First-principles data

| compound | symmetry | theory | result | experiment |
|---|---|---|---|---|
| Sn$_{2}$Pb$_{2}$As$_{3}$ | R$\bar{3}$m | rev-vdW-DF2 | average volume per atom 27.2 Å^3/atom | - |
| LiCl | P63mc | r2SCAN+rVV10 | average volume per atom 20.1 Å^3/atom | LiCl (Fm-3m): volume = 17.00 Å³/atom (diffraction) |
| spinel Ni2CoO4 | Fd-3m | r²SCAN | G 72 GPa; Young's modulus (Y) 195 GPa | - |
| Ga$_{2}$Ag$_{2}$SeS$_{3}$ | C2 | G0W0@r2SCAN, with spin-orbit coupling where it matters, at 300 K | hole DOS effective mass (G0W0) 0.95 m0 | - |
| MgNa$_{2}$SiO$_{4}$ | Pc | r²SCAN | average volume per atom 12.6 Å^3/atom | volume = 12.65 Å³/atom (diffraction) |
| TiSc$_{2}$N$_{3}$ | Immm | r²SCAN | mass per unit volume 4.68 g/cm^3; energy relative to competing phases 12 meV atom⁻¹; E$_{coh}$ 6.61 eV/atom; density of states at the Fermi energy 0.24 per eV per atom | - |
| In$_{2}$Te$_{5}$(I) | Cc | r2SCAN+rVV10 | formation energy per atom -0.31 eV/atom | In2Te5 (phase not stated): formation enthalpy = -175.3 kJ/mol (298.15 K) |
| Al$_{2}$Y$_{4}$O | I4/mmm | HSE06 | calculated VBM–CBM gap 0.00 eV | - |